alpha-quartz silica [P3221, #154], (0001) surface plane, 5.5 Å film
functional: DFT (r2SCAN)
conduction band minimum below the vacuum level: 4.59 eV
expt.: SiO2 (amorphous): electron affinity = 0.9 eV (298 K)

Pt7Au [Fm-3m, #225], Ag_Pt (next to 12 Pt), 1 in 28
functional: DFT-PBEsol
density of states N(E) averaged over approximately E_F ± 0.4 eV: 1.221 states/eV per atom

CdZn4Te5 [R3m, #160], (11-20) surface plane, 8.7 Å film
functional: DFT-PBEsol
conduction band minimum below the vacuum level: 3.50 eV

Hf2TiC3 [P-3m1, #164]
functional: PET-MAD-S 1.6 (machine-learned potential)
C44: 185.1 GPa
isotropic Poisson ratio (VRH): 0.185
longitudinal wave velocity of the polycrystalline aggregate: 6.642 km s⁻¹
polycrystalline shear wave velocity: 4.128 km s⁻¹
Debye temperature derived from elastic moduli: 595.9 K

Cd4Zn2S3Se3 [P3m1], neutral Zn interstitial, 36-atom cell, from the pure elements
functional: PET-OMat-S (machine-learned potential)
formation enthalpy: 1.74 eV

ScGaO3 [R-3, #148]
functional: DFT-PBE
D_calc: 4.902 g/cm³
average distance from each atom to its closest neighbor: 1.991 Å
unit cell dimension a: 5.220 Å
c lattice constant: 14.01 Å
average distance from Ga to its 6 nearest neighbors: 2.043 Å

PbFe2ZrO6 [R3, #146], Ba_Pb, 1 in 4
functional: DFT-PBE
unit cell dimension a: 5.468 Å
c lattice constant: 14.35 Å
mean distance between the dopant and its 6 nearest neighbours: 2.679 Å
change in average atomic volume: 0.826 %

Ti2S2TeSe, two-dimensional crystal
functional: DFT-PBEsol
remark: doubtful
density of states N(E) averaged over approximately E_F ± 0.4 eV: 0.495 states/eV per atom

MgZn2O3 [Cm, #8], La_Mg (site 1 of 2), 1 in 6
functional: MACE-MPA-0 (machine-learned potential)
substitution energy E_sub: -0.17 eV

wurtzite SiGe [P63mc, #186], (10-10) surface plane, 13.6 Å film, hydrogen-capped
functional: DFT-PBEsol
excess energy per unit surface area vs. the bulk and free H2 molecules: 0.246 J m⁻²

In2TeSe, two-dimensional crystal
functional: DFT (r2SCAN)
remark: doubtful
IP: 5.84 eV

zinc oxide, film, in (10-10) orientation,, about 14 Å thick, with Mg for the outermost Zn
functional: DFT-PBE
theoretical minimum direct energy gap: 1.120 eV

Cd5SeTe4 [R3m, #160]
functional: DFT-PBE
unit cell dimension a: 4.624 Å
c lattice constant: 56.55 Å

Ge3Si3N8 [C2]
functional: PBE0
theoretical widest DOS gap near the Fermi level E_F: 5.239 eV
theoretical gap between the highest occupied and lowest unoccupied levels: 5.239 eV

Y5In3O12 [P1]
functional: DFT-PBEsol
modulus of rigidity (Hill average): 60.50 GPa
Hill-averaged Young's modulus: 160.5 GPa
maximum phonon frequency at Γ (simulation cell): 578.5 1/cm
energy of mixing ΔE_mix (reference states: In2O3 and Y2O3, both in space group Pbcn): 6.146 meV atom⁻¹
isotropic Poisson ratio (VRH): 0.327
longitudinal wave velocity of the polycrystalline aggregate: 6.169 km s⁻¹

cadmium sulfide [I-4m2, #119], Vac_Cd (q = 0), under -0.5% of biaxial strain in the (001) plane, 32-atom cell
functional: DFT-PBE
remark: doubtful: the moment doesn't fit the electron count, so bands are partly filled on this k-mesh
total spin magnetic moment of the cell: 0.885 μ_B
highest spin moment of any atom: 0.093 μ_B

CuPt-ordered Ga2PAs [R3m], (11-20) surface, 5.9 Å film
functional: DFT (LDA)
remark: doubtful: it includes the strain energy of another functional's geometry
surface energy γ: 0.95 J m⁻²

aluminum sulfide [R-3c, #167], F_i (q = 0), 30-atom cell, Al-rich
functional: MS2
remark: doubtful: it includes the strain energy of another functional's geometry
formation enthalpy: 0.26 eV

Cd2Mn3O8 [P63mc, #186], Vac_O (q = 0) (next to 1 Cd and 3 Mn), 26-atom cell
functional: DFT-PBE
total spin magnetic moment of the cell: 18 μ_B
highest spin moment of any atom: 2.807 μ_B

Li2IrIn [F-43m, #216]
functional: LAK
density of states N(E) averaged over approximately E_F ± 0.4 eV: 0.291 states/eV per atom

hafnium oxide [Pca21, #29], Vac_Hf (q = 0), 24-atom cell
functional: DFT (r2SCAN)
mean outward relaxation of the nearest neighbours around the defect: 0.213 Å
maximum change in position of a host atom: 0.781 Å

full-Heusler Co2FeSi, (110) surface plane, 6.0 Å film
functional: DFT (LDA)
density of states N(E) averaged over approximately E_F ± 0.2 eV: 0.909 states/eV per atom
degree of spin polarisation around E_F: -33.68 %
highest spin moment of any atom: 2.753 μ_B

ScCu2InO4 [C2/m, #12]
functional: MACE-MPA-0 (machine-learned potential)
remark: without LO-TO splitting
ω_max(Γ): 635 1/cm

Ti3CrN4 [P4/mmm, #123], C_N (next to 6 Ti), 1 in 16
functional: DFT (r2SCAN)
substitution energy E_sub: 1.62 eV

TeSe [P4/mmm], (110) surface, 17.2 Å film
functional: SCAN
E_vac − E_F: 4.77 eV

scheelite-type CaZnF4, (001) surface plane, 8.2 Å film
functional: GLLB-SC
theoretical bandgap energy: 9.46 eV

zinc-blende indium phosphide [F-43m, #216], (110) surface plane, 10.4 Å film
functional: WC
IP: 5.18 eV
expt.: ionisation energy = 5.69 eV ((110) face, photoelectric threshold)

copper, film, in (111) orientation,, about 10 Å thick, with Ag for the outermost Cu
functional: PW91
density of states N(E) averaged over approximately E_F ± 0.2 eV: 0.291 states/eV per atom

rock-salt lead selenide [Fm-3m, #225], In_Pb, 1 in 16
functional: DFT-PBEsol
theoretical gap between the highest occupied and lowest unoccupied levels: 0.000 eV

Y5Pb3 [P63/mcm, #193]
functional: DFT (r2SCAN)
density of states N(E) averaged over approximately E_F ± 0.4 eV: 0.558 states/eV per atom

molybdenum mononitride [P63/mmc, #194]
functional: PET-MAD-S 1.6 (machine-learned potential)
heat of formation: -0.51 eV per atom
expt.: MoN (phase not stated): formation enthalpy = -17 kcal/mol

diamond cubic silicon [Fd-3m, #227], (001) surface plane, 5.4 Å film, hydrogen-capped
functional: DFT-PBEsol
conduction band minimum below the vacuum level: 3.45 eV